Computed values

crystal; symmetry; system; method; result; experiment
monoclinic Cu6LiO8; Pc, no. 7; -; r²SCAN; "shear modulus 24 GPa; Young's modulus 64 GPa"; -
triclinic Al7MgLu7SiO24; P1, no. 1; -; r²SCAN; "shear modulus 128 GPa; Young's modulus 321 GPa"; -
rhombohedral ytterbium borate (YbBO3); R-3c, no. 167; -; r²SCAN; "mean surface energy of the equilibrium shape 0.97 J/m²; share of the equilibrium shape on its main form of face 69 %; flatness of the equilibrium shape 1.22; elongation of the equilibrium shape 1; sphericity of the equilibrium shape 0.90; formation energy of a 5 nm particle -3.023 eV per atom"; -
orthorhombic Sn7Hf5O24; Pmmm, no. 47; -; G₀W₀@r2SCAN, before the exciton; calculated band gap by G0W0, before the exciton 4.40 eV; -
rock-salt praseodymium mononitride; -; spin-restricted; r²SCAN; volume 17.7 Å³/atom; PrN (Fm-3m): volume = 17.12 Å³/atom (diffraction)
rhombohedral GaSc2ZnCuO6; R3m, no. 160; -; r²SCAN; volume 11.8 Å³/atom; -
(1 0 1) tetragonal Pt12Ba surface; I4/mmm, no. 139; -; r²SCAN; surface energy 1.22 J/m2; -
Y4Sb3O; P4/nmm; (001) surface; r²SCAN; adsorption energy of whole H2 in r2SCAN -0.20 eV; -
tetragonal GaCdCuS3; I-42d, no. 122; -; r²SCAN; volume 20.7 Å³/atom; -
orthorhombic Ir3RuCsAs4; Pma2, no. 28; -; r²SCAN; volume 27.4 Å³/atom; -
orthorhombic B3AsO6; P2_12_12_1, no. 19; -; r²SCAN; bulk modulus 9 GPa; -
orthorhombic V17TmB36; Pmmm, no. 47; -; r²SCAN; formation energy -0.77 eV/atom; -
rhombohedral Al3Cu2Ni; R-3m, no. 166; -; r²SCAN; formation energy -0.39 eV/atom; -
t-lanthanum vanadate; -; -; G0W0 with spin-orbit coupling; calculated band gap 5.22 eV; LaVO4 (monoclinic monazite, P21/c): band gap = 3.5 eV (powder)
tetragonal Cu3NaS2; I-42d, no. 122; -; r2SCAN+rVV10; formation energy -0.49 eV/atom; -
tetragonal Ca3O5C; I4/mcm, no. 140; -; r²SCAN; formation energy -2.68 eV/atom; -
Al2O3; P-1; -; HSE; calculated band gap 6.67 eV; Al2O3 (phase not stated): band gap = 8.7 eV
Pt8Pb; R-3m; -; r²SCAN; formation energy -0.01 eV/atom; -
orthorhombic Sn2RbCsI6; Pmc2_1, no. 26; -; r2SCAN+rVV10; "binding energy of a hydrogen-like acceptor 0.3 meV; orbital radius of a hydrogen-like acceptor 258.0 Å; binding energy of a hydrogen-like donor 0.9 meV; orbital radius of a hydrogen-like donor 90.6 Å; static permittivity that screens a point charge 90.3"; -
cubic ReTeS; F-43m, no. 216; -; r2SCAN+rVV10; "shear modulus 51 GPa; Young's modulus 128 GPa"; -
hexagonal thallium(I) orthovanadate (Tl3VO4); P6_3, no. 173; -; r²SCAN; "shear modulus 8 GPa; Young's modulus 18 GPa"; -
As2Te3; P-31c; scheme: MBD, parts: layers; HSE06 without dispersion (on r2SCAN+rVV10's structures); exfoliation energy in HSE06 without a dispersion term 0.0 meV/Å²; -
(01-14) trigonal Zn2GeTe4 surface; P-3m1, no. 164; -; r2SCAN+rVV10; work function 5.01 eV; -
(0 1 0) orthorhombic Ga2ZnTa surface; Cmmm, no. 65; -; GGA-PBEsol; work function 4.74 eV; -
(4 1 1) cubic TaNa3Se4 surface; I-43m, no. 217; -; r2SCAN+rVV10; surface energy 0.39 J/m2; -
tetragonal Co2LuP2; I4/mmm, no. 139; -; r²SCAN; volume 13.2 Å³/atom; -
orthorhombic Ac2SiO4Te; Pbcm, no. 57; -; r2SCAN+rVV10; net magnetic moment 0.00 μB/atom; -
(0001) hexagonal AlTi4O2 surface; P6_3/mmc, no. 194; -; r²SCAN; surface energy 1.94 J/m2; -
Tc3CoGe4; R3; -; r²SCAN; "density 9.49 g/cm³; energy above competing phases 57 meV/atom; cohesive energy 4.99 eV/atom; states at Fermi level 0.54 per eV per atom"; -
rhombohedral AuAg2F; R3m, no. 160; -; r²SCAN; formation energy -0.53 eV/atom; -
monoclinic Al2MgSe4; Pc, no. 7; -; derived from HSE06, and from the study of self-trapping (r2SCAN+rVV10, with the carrier's self-interaction removed), with any spin-orbit correction; calculated band gap, with any spin-orbit shift, less the depth of the self-trapped hole's level 2.62 eV; -
TlSr2Nb3O10; P4/mmm; -; r2SCANh; formation energy -2.93 eV/atom; -